DFT results

compound; space group; system; functional; result; measured
SmBiNb2O8; C2; -; r²SCAN; mean atomic volume 13.1 A^3/atom; -
BeHfF6; C2/c; -; r²SCAN; formation enthalpy -3.86 eV atom⁻¹; -
InNbS2; P-6m2; -; GGA-PBEsol; mean atomic volume 19.2 A^3/atom; -
BiNbHTe; R3m; -; r²SCAN; "ρ 8.28 g cm⁻³; cohesive energy Ec 3.59 eV atom⁻¹; Fermi-level density of states 0.284 per eV per atom"; -
LuRh3B2; P6/mmm; -; r²SCAN with the coupling to phonons; linear specific heat coefficient at the r2SCAN level 9.70 mJ/(mol K²); -
BaSeO4; I4_1/a; -; r²SCAN; mean atomic volume 15.9 A^3/atom; BaSeO4 (Pnma): volume 15.65 Å³/atom (diffraction)
PtGe4S4; I-4; -; r²SCAN; mean atomic volume 23.8 A^3/atom; -
defect chalcopyrite ZnGa2Te4; I-4; temperature: 300, bands: hse06, carriers: holes, doping: 19; AMSET (r²SCAN's bands fitted to HSE06's, with spin-orbit coupling); "ratio of POP to total scattering rate for holes in the pristine crystal at T = 300 K 81 %; polar optical phonon scattering rate of holes in the pure crystal at 300 K 36.4 per ps; thermoelectric power from AMSET for 10¹⁹ holes/cm³ at 300 K 282 μV K⁻¹"; -
Sr3ZnNb2O9; P-3m1; -; HSE; calculated VBM–CBM gap 4.35 eV; -
Li2PbF4; I422; -; r²SCAN, of the electrons alone, at long wavelengths; "optical index n 1.642; refractive index anisotropy (Δn) 0.079"; -
KBeAs; P4/nmm; -; r²SCAN; electron band mass 0.37 m₀; -
NaMgPdH6; F-43m; -; r²SCAN; "ρ 3.39 g cm⁻³; energy above the convex hull of competing phases 139 meV/atom; cohesive energy Ec 2.44 eV atom⁻¹; Fermi-level density of states 0.19 per eV per atom"; -
Cs2AgGaF6; R-3m; -; r²SCAN+rVV10; mean atomic volume 17.5 A^3/atom; -
GaSbCl; P-3m1; -; r²SCAN+rVV10, averaged at 300 K; avg. mh* 0.49 m₀; -
CaPb2PdO6; Cmmm; -; r²SCAN; "ρ 7.83 g cm⁻³; energy above the convex hull of competing phases -14 meV/atom; cohesive energy Ec 4.31 eV atom⁻¹; Fermi-level density of states 0.07 per eV per atom"; -
LaMg2Al; F-43m; -; anisotropic Eliashberg theory in PBEsol; anisotropic Eliashberg Tc 0.0 K; -